DFT results

Calculations on Li4Mg3ZnAs4 (P-43m) with HSE06@PBE yield a theoretical band gap of 1.89 eV.

With HSE06@PBE, we obtain for InAlPAs (Pmm2) (-1.5% biaxial strain parallel to (001), zero out-of-plane strain) a theoretical band gap of 1.67 eV.

With PBE, we obtain for rock-salt SrS (+3.6% [111] uniaxial strain) a theoretical band gap of 2.40 eV. In experiments on unstrained SrS (rock salt, Fm-3m), the band gap is 4.3 eV (indirect).

With GW (G0W0 from LDA), we obtain for zinc-blende AlAs (F-43m) (+1.5% biaxial strain in the (110) plane, other dimensions held) a theoretical band gap of 1.83 eV. As measured, unstrained AlAs (F-43m) has a band gap of 2.16 eV (298 K).

Calculations on fluorite CdF2 (Fm-3m) (+1.6% biaxial strain in the (001) plane) with HSE06@PBE yield a theoretical band gap of 5.01 eV. When unstrained CdF2 (Fm-3m) is measured, the band gap is 8.0 eV (approximate value).

Calculations on HfSiC2 (R3m) with GW (G0W0 from PBE) yield a theoretical band gap of 1.72 eV.

With GLLB-SC, we obtain for antifluorite Li2Se (Fm-3m) a theoretical band gap of 5.25 eV.

With LDA, we obtain for Nowotny–Juza LiZnAs a theoretical band gap of 0.76 eV. As measured, it has a band gap of 1.51 eV (300 K, optical absorption edge).